DFT results

Crystal & Space group & System & Functional & Remark & Result & experimental value \\
\hline
CdBi2 & P-3m1 & - & vdW-DF2 & - & lowest zone-centre optic mode frequency (negative when imaginary) 56.82 1/cm & - \\
YFeB & P4/nmm & at 8 GPa & r²SCAN+SOC & - & density of states within about 0.2 eV of the Fermi energy 0.681 states/eV per atom; largest single-site spin moment (m$_{max}$) 1.235 Bohr magnetons; maximum absolute local orbital moment 0.027 Bohr magnetons & - \\
B2 LuZn & Pm-3m & - & DFT (r2SCAN) & - & cell volume per atom 20.8 Å3/atom & volume = 21.27 Å³/atom (diffraction) \\
Hf4Ru8SnGe3 & Pm-3m & - & PET-OMat-S (machine-learned potential) & - & formation energy from the elements -0.61 eV/atom & - \\
CrBrI$_2$ & Cmcm & - & SevenNet-l3i5 (machine-learned potential) & not the ground state; doubtful: it includes the strain energy of another functional's geometry & formation energy from the elements -0.63 eV/atom & - \\
Bi$_2$Rb$_6$SC$_4$O$_{16}$ & Fd-3 & - & DFT-PBEsol & - & cell volume per atom 17.5 Å3/atom & - \\
Mg$_3$SrGe$_8$O$_{20}$ & Pm & - & DFT (LDA) & doubtful: it includes the strain energy of another functional's geometry & formation energy from the elements -2.28 eV/atom & - \\
FeRuBi$_2$O$_6$ & P4/mmm & at 5 GPa & DFT (r2SCAN) & - & cell volume per atom 11.9 Å3/atom & - \\
CaCrH6 & R-3 & - & DFT (r2SCAN) & - & avg. NN distance r$_{NN}$ 1.780 Å; lattice constant c 8.567 Å; first-shell ⟨d⟩ at the H site 1.701 Å & - \\
AgPt$_2$Sc & P4/mmm & - & PET-MAD-S 1.6 (machine-learned potential) & - & lowest zone-centre optic mode frequency (negative when imaginary) 97.59 1/cm & - \\
Be2F3I & Cm & - & HSE06+D3 & - & computed E$_g$^dir 6.109 eV & - \\
Co4Ta2Si3Ge & Amm2 & - & DFT (LDA) & - & density of states within about 0.2 eV of the Fermi energy 0.525 states/eV per atom & - \\
ordered Ba$_{0.5}$Sr$_{0.5}$AgAuSnSe$_4$ & P2 & biaxial ε$_∥$ = +2%, (001) plane & DFT (LDA) & - & computed E$_g$^dir 0.236 eV & - \\
CdTa$_2$ & I4/mmm & - & PBEsol+SOC & - & density of states within about 0.2 eV of the Fermi energy 1.184 states/eV per atom; avg. Fermi velocity v$_F$ 2.942 10⁵ m/s & - \\
MoHf$_3$C$_3$N & Amm2 & - & LAK & - & density of states within about 0.2 eV of the Fermi energy 0.333 states/eV per atom & - \\
PbGaIO$_6$ & P312 & - & MACE-MPA-0 (machine-learned potential) & - & C44 35.90 GPa; VRH Poisson's ratio 0.288; polycrystalline longitudinal elastic wave velocity v$_l$ 4.650 km/s; S-wave velocity of the polycrystalline material 2.538 km/s; Debye temperature Θ$_D$ from the average sound velocity 344.8 K & - \\
CoFe6Ni7 & P4/mmm & at 1.5 GPa & DFT-PBEsol & - & density of states within about 0.4 eV of the Fermi energy 0.893 states/eV per atom; spin polarization near E$_F$ -31.90 %; largest single-site spin moment (m$_{max}$) 2.499 Bohr magnetons & - \\
Ga$_3$Co$_4$V & Cmmm & Cmmm order with 33% unlike pairs & r²SCAN+rVV10 & - & density of states within about 0.4 eV of the Fermi energy 0.420 states/eV per atom; spin polarization near E$_F$ 38.27 %; largest single-site spin moment (m$_{max}$) 0.813 Bohr magnetons & - \\
MoHfSi$_3$C$_5$ & P3m1 & - & PBEsol+DMFT & - & computed energy gap 0.00 eV & - \\
InGa7Se7S & P3m1 & +2% biaxial strain in the (0001) plane & DFT (LDA) & - & computed E$_g$^dir 0.289 eV & - \\
Ga$_2$IrHf$_6$ & P-62m & at 8 GPa & rMS-RPBEl & - & density of states within about 0.2 eV of the Fermi energy 0.946 states/eV per atom & - \\
MnPt$_6$Cr & P4/mmm & - & PBEsol+SOC & - & density of states within about 0.2 eV of the Fermi energy 1.075 states/eV per atom; largest single-site spin moment (m$_{max}$) 3.685 Bohr magnetons; maximum absolute local orbital moment 0.175 Bohr magnetons & - \\
CsNa2TaTeSe3 & Cm & - & SevenNet-0+D3(BJ) (machine-learned potential) & doubtful: it relaxed to a cell whose proportions differ from the given one's by over 8% & lowest zone-centre optic mode frequency (negative when imaginary) 27.62 1/cm & - \\
Nb8Os & I4/mmm & - & DFT (r2SCAN) & - & ρ$_{calc}$ 9.884 g/cc; avg. NN distance r$_{NN}$ 2.798 Å; unit-cell parameter a 9.811 Å; lattice constant c 3.258 Å; average of the 8 shortest interatomic distances from the Os site 2.784 Å & - \\
NiZn$_5$Se$_8$ & F-43m & - & MACE-MPA-0 (machine-learned potential) & without LO-TO splitting & highest phonon wavenumber at q = 0 (without LO–TO splitting) 220 1/cm & - \\
CuCNS & P6$_3$mc & - & LAK & - & optical transition energy (median) 5.763 eV & - \\
Zr$_6$CN$_5$ & C2/m & +1% uniaxial strain along [010] & DFT (r2SCAN) & - & unit-cell parameter a 5.633 Å; cell length b 9.877 Å; lattice constant c 5.638 Å; ρ$_{calc}$ 7.076 g/cc; avg. NN distance r$_{NN}$ 2.290 Å; minimum first-shell coordination distance d$_{min}$ of Zr 2.270 Å & - \\
Cu$_6$TaTi$_2$ & P6/mmm & - & PET-MAD-S 1.6 (machine-learned potential) & - & cell volume per atom 13.3 Å3/atom & - \\
TaCo & R-3m & - & hybrid DFT (HSE06) & doubtful & ΔE (vs. Pnma phase) 91.48 meV atom⁻¹ & - \\
Mg$_2$Au$_2$Ca$_3$Sb$_4$ & P-3m1 & - & MACE-MPA-0 (machine-learned potential) & - & C44 24.32 GPa; VRH Poisson's ratio 0.268; polycrystalline longitudinal elastic wave velocity v$_l$ 3.681 km/s; S-wave velocity of the polycrystalline material 2.072 km/s; Debye temperature Θ$_D$ from the average sound velocity 228.3 K & - \\
Sc$_3$As$_2$S & P-3m1 & - & LAK & - & density of states within about 0.2 eV of the Fermi energy 0.306 states/eV per atom & - \\
Tl$_2$AgMnTe$_4$ & I-42m & - & DFT (r2SCAN) & - & S-wave velocity of the polycrystalline material 1.153 km/s; Debye temperature Θ$_D$ from the average sound velocity 117.5 K & - \\